DFT results

We ran GGA-PBEsol on Mg1 Ni6 Sc1 Ti4 [I4/mmm] and found that its ΔH$_f$ is -0.38 eV per atom.
We ran r²SCAN on the point defect $\mathrm{Si_{Ge}}$ in Fe1 Ge1 Sc1 [I4/mmm] (1 of 10 replaced) (remark: doubtful: it relaxed to a cell whose proportions differ from the given one's by over 8%) and found that its density of states N(E) averaged over approximately E$_F$ ± 0.4 eV is 0.726 states/eV per atom, its spin polarisation near the Fermi level is -25.05 %, its net spin magnetic moment per cell is 23.67 μ_B and its largest single-site spin moment (m$_{max}$) is 2.787 μ_B.
We ran r²SCAN on the neutral point defect $\mathrm{N_{i}}$ in SrSi2-type barium disilicide (24-site supercell, μ_Si at the Si-rich limit) (remark: doubtful) and found that its formation energy E$_f$ is -0.80 eV.
When a (11-20)-oriented surface of As1 Cl1 Sr2 [R-3m] (t$_{film}$ = 4.5 Å) is calculated with HSE, the ionization potential is 3.89 eV.
We ran MACE-MPA-0 (machine-learned potential) on the (0001) surface of BaMn3As3 [P63/m] (6.1 Å film) and found that its E$_{surf}$ is 0.93 J/m².
We ran HSE on the point defect $\mathrm{Mg_{Li}}$ in lithium indium diphosphate (LiInP$_2$O$_7$) [P2$_1$] (1 of 6 replaced) and found that its calculated largest eigenvalue gap in the neighborhood of the Fermi level is 3.909 eV, its calculated gap between the highest occupied and lowest unoccupied levels is 1.348 eV, its net spin magnetic moment per cell is 1 μ_B and its largest single-site spin moment (m$_{max}$) is 0.302 μ_B.
When Pt1 S4 Se3 Y8 [R-3m] is calculated with GGA-PBEsol, the density of states N(E) averaged over approximately E$_F$ ± 0.4 eV is 0.470 states/eV per atom.
When the point defect $\mathrm{Ti_{As}}$ (6-fold site) in arsenic(III) selenide (As$_2$Se$_3$) [C2/m] (8.33% Ti-doped) is calculated with rVV10, the calculated largest eigenvalue gap in the neighborhood of the Fermi level is 0.658 eV. When undoped As2Se3 (amorphous) is measured, the optical gap is 1.75 eV (approximate).
We ran DFT-LDA on the point defect $\mathrm{Cd_{V}}$ in Ca3 N3 V1 [Cmcm] (1 of 4 replaced) (remark: doubtful: it includes the strain energy of another functional's geometry) and found that its substitution energy E$_{sub}$ is 4.14 eV.
We ran GGA-PBEsol on the point defect $\mathrm{Zr_{Ti}}$ (12-fold site) in Ga2 P1 Ti6 [P-62m] (1 of 18 replaced) and found that its substitution energy E$_{sub}$ is 0.52 eV.
We ran GGA-PBEsol on the point defect $\mathrm{Cd_{Ga}}$ in Ca1 Ga2 Mg5 [Immm] (1 of 6 replaced) and found that its density of states N(E) averaged over approximately E$_F$ ± 0.4 eV is 0.346 states/eV per atom.
We ran r2SCAN+SOC on a (110)-oriented surface of Ag1 Ba5 [P4/mmm] (t$_{film}$ = 5.9 Å) and found that its work function Φ is 2.25 eV.
When Ge1 Pb3 Se4 [Pm] is calculated with r2SCAN+rVV10 (remark: doubtful), the m$_e$* is 0.50 mₑ.
When Cs1 K3 N8 V4 [P-4m2] is calculated with WC, the atomic volume is 17.5 Å³/atom.
We ran PET-OMAD-S (machine-learned potential) on Ag4 Ba1 S4 Se4 Sn2 Sr1 [P2] and found that its G$_{Hill}$ is 14.64 GPa, its Young's modulus (Voigt–Reuss–Hill average) is 38.96 GPa, its frequency of the highest optical mode at Γ in the computed cell is 330.4 cm-1, its BaAg$_2$SnS$_2$Se$_2$–SrAg$_2$SnS$_2$Se$_2$ mixing energy (C2 endmembers as reference) is -0.988 meV atom⁻¹, its ν (Hill average) is 0.331 and its longitudinal wave velocity of the polycrystalline aggregate is 3.228 km/s.
When the point defect $\mathrm{Cl_{S}}$ (site 6 of 6) in S3 Se1 Ta1 W1 [Pm] (1 of 12 replaced) is calculated with r2SCAN+D3(BJ) (remark: doubtful: the cells may differ in a second way, such as a distortion that only some of them made, so their differences needn't come from the stated change), the density of states N(E) averaged over approximately E$_F$ ± 0.4 eV is 0.329 states/eV per atom.
When a (010)-oriented surface of Ag2 Cd1 Ge1 Se3 Te1 [Cm] (t$_{film}$ = 4.2 Å) is calculated with GAM, the ionization potential is 5.43 eV.
When Ni3 Pd1 [R-3m] is calculated with PBEsol+SOC, the magnetic moment per atom is 0.54 μB per atom. In the lab, Ni0.75Pd0.25 (alloy, Fm-3m) shows a saturation moment per atom of 0.59 μB.
When the point defect $\mathrm{Co_{Ni}}$ in As2 Hf1 Ni2 [P-3m1] (1 of 12 replaced) is calculated with GGA-PBEsol, the density of states N(E) averaged over approximately E$_F$ ± 0.4 eV is 0.636 states/eV per atom.
When the point defect $\mathrm{In_{Pd}}$ (site 4 of 5) in Fe1 Pd14 Ta1 [P4/mmm] (1 of 28 replaced) is calculated with r2SCAN+rVV10 (remark: doubtful: it includes the strain energy of another functional's geometry), the substitution energy E$_{sub}$ is -0.67 eV.
We ran GGA-PBEsol on a (10-10)-oriented surface of magnesium nitride (Mg$_3$N$_2$) [P6$_3$/mmc] (t$_{film}$ = 9.0 Å) and found that its ionization potential is 3.41 eV.
We ran r²SCAN on Ge1 Nb2 Si3 Ta4 Zr2 [I4mm] and found that its atomic volume is 17.5 Å³/atom.
When the neutral point defect $\mathrm{W_{Ta}}$ in Mo1 Ta1 W2 [Immm] (pure-element reservoirs, 36-atom supercell) is calculated with r2SCAN+SOC (remark: doubtful: it includes the strain energy of another functional's geometry), the formation energy E$_f$ is 0.38 eV.
When the neutral point defect $\mathrm{V_{Ta}}$ (site 3 of 3) in Hf1 Mo6 Ta5 [Immm] (pure-element reservoirs, 24-atom supercell) is calculated with r²SCAN, the formation energy E$_f$ is 4.88 eV.